Simulation summary

Ni4W in I4/m, tetragonal
functional: GGA-PBEsol
volume: 11 Å³ per atom
measured: volume 11.67 Å³/atom (diffraction)

Hf4Pt4Zn3Hg in P-1
functional: r²SCAN
volume: 17 Å³ per atom

InGa3P4 in P3m1, -1.2% biaxial strain in the (10-10) plane
functional: r²SCAN
volume: 21 Å³ per atom

germanium oxide in I4_1/amd, tetragonal
functional: r²SCAN
volume: 10 Å³ per atom
measured: GeO2 (P42/mnm): volume 9.26 Å³/atom (diffraction)

BaBiCaGe in Pmmm, orthorhombic
functional: PET-OMAD-S (machine-learned potential)
volume: 30 Å³ per atom

ordered CuInS0.5Se1.5 in C2, monoclinic
functional: HISS+SOC
volume: 24 Å³ per atom

BaBi2O6 in P-31m
functional: GGA-PBEsol
volume: 17 Å³ per atom

ordered Rb0.5Li0.5I in Cmcm, orthorhombic
functional: rSCAN
volume: 40 Å³ per atom